DFT results

| Crystal | Space group | System | measured | Theory | Remark | Result |
|---|---|---|---|---|---|---|
| tetragonal WMoTiO₉ | P4mm | - | - | HISS | - | calculated band gap 0.00 eV |
| tetragonal CoMnVGe | P4mm | - | - | TM | - | average DOS within approximately ±0.2 eV of the Fermi level 0.775 states/eV per atom; average v_F 2.175 10⁵ m/s |
| tetragonal GaMoOF₂ | P4/mmm | - | - | PBEsol+DMFT | - | largest lasting magnetic moment of any d shell in the paramagnetic regime 1.891 μ_B; maximum short-time (τ = 0) d-shell moment 2.283 μ_B |
| orthorhombic Ti₄Zr₂NbScAs₄ | Amm2 | - | - | PBEsol | - | V/N 16.8 Å³/atom |
| trigonal Pt₂HfS₆ | P-31m | - | - | MACE-MPA-0+D3(BJ) (machine-learned potential) | - | V/N 19.6 Å³/atom |
| tetragonal Ni₂PtFe₂Mn | P4mm | - | - | MACE-MPA-0 (machine-learned potential) | - | E_f -0.10 eV/atom |
| triclinic C₁₈H₁₀Cl₂O₂Te₂ | P-1 | - | - | rVV10 | - | E_f -0.13 eV/atom |
| WMo3S7Te | P3m1 | - | - | LDA | doubtful: it includes the strain energy of another functional's geometry | E_f -0.95 eV/atom |
| hexagonal NiYGe | P6₃/mmc | - | - | PBEsol+SOC | - | average DOS within approximately ±0.2 eV of the Fermi level 0.823 states/eV per atom |
| trigonal Sn₄Ni₂Ru₅ | P3m1 | - | - | PET-OMat-S (machine-learned potential) | - | second-order elastic constant C44 31.88 GPa; Poisson's ratio (Voigt–Reuss–Hill average) 0.387; polycrystalline longitudinal sound velocity 4.734 km/s; aggregate shear-wave velocity V_S 2.036 km/s; Debye characteristic temperature from elastic data 269.4 K |
| TaNi7 | Fm-3m | - | - | LDA | doubtful: it includes the strain energy of another functional's geometry | E_f -0.14 eV/atom |
| Ag2Cu2AlInGa2Se4Te4 | C2 | +2% biaxial strain in the (100) plane, other dimensions held | - | r2SCAN | - | energy relative to the unstrained structure 7.610 meV per atom; half-trace of the in-plane stress tensor (compression negative) 2.231 GPa |
| monoclinic Pt₂Co₂Rh | C2/m | - | - | r2SCAN | - | V/N 13.5 Å³/atom |
| orthorhombic niobium | Cccm | - | Nb (Im-3m): volume 18.07 Å³/atom (diffraction) | r2SCAN | - | V/N 18.5 Å³/atom |
| TiNb6In | Amm2 | - | - | r2SCAN | - | theoretical density 8.172 g/cm³; average nearest-neighbour interatomic distance 2.820 Å; a 3.372 Å; lattice parameter b 9.304 Å; c 9.329 Å; average of the 14 shortest interatomic distances from the In site 3.117 Å |
| hexagonal Pb₃Si₃N₈ | P-6 | +1.6% biaxial strain in (0001), no Poisson relaxation | - | GW (G0W0 from r2SCAN) | - | calculated band gap 0.87 eV |
| rhombohedral Cd₃BeTe₃S | R3m | - | - | PET-OMAD-S (machine-learned potential) | - | second-order elastic constant C44 14.26 GPa; Poisson's ratio (Voigt–Reuss–Hill average) 0.346; polycrystalline longitudinal sound velocity 3.547 km/s; aggregate shear-wave velocity V_S 1.723 km/s; Debye characteristic temperature from elastic data 189.1 K |
| Ta2WFe | P4/mmm | spins alternating (001) planes | - | HISS | doubtful: it includes the strain energy of another functional's geometry | energy relative to the ferromagnetically initialized state 26.48 meV per Fe atom |
| Ti15Cd6Bi2As | Fmmm | - | - | r2SCAN | - | V/N 18.0 Å³/atom |
| orthorhombic NiCo₂Rh | Pmm2 | biaxial ε_∥ = +1.5%, (001) plane | - | MACE-MPA-0 (machine-learned potential) | - | V/N 12.1 Å³/atom |
| HfZrVS6 | Cm | no spin | - | rVV10 | - | V/N 21.1 Å³/atom |
| Ga4Al2AsSb5 | C2 | +0.5% biaxial strain in the (001) plane | - | M06-2X | - | calculated band gap 3.31 eV |
| Ge2H12Ga2N2 | P21/c | - | - | rSCAN | doubtful: it includes the strain energy of another functional's geometry | E_f -0.09 eV/atom |
| orthorhombic MnCd₂PN₄ | Fmm2 | - | - | MACE-MPA-0 (machine-learned potential) | - | Voigt–Reuss–Hill shear modulus 44.95 GPa; Young's modulus (Voigt–Reuss–Hill average) 122.8 GPa; ω_max(Γ) of the simulation cell 762.8 cm^-1; Poisson's ratio (Voigt–Reuss–Hill average) 0.367; polycrystalline longitudinal sound velocity 6.006 km/s; aggregate shear-wave velocity V_S 2.756 km/s |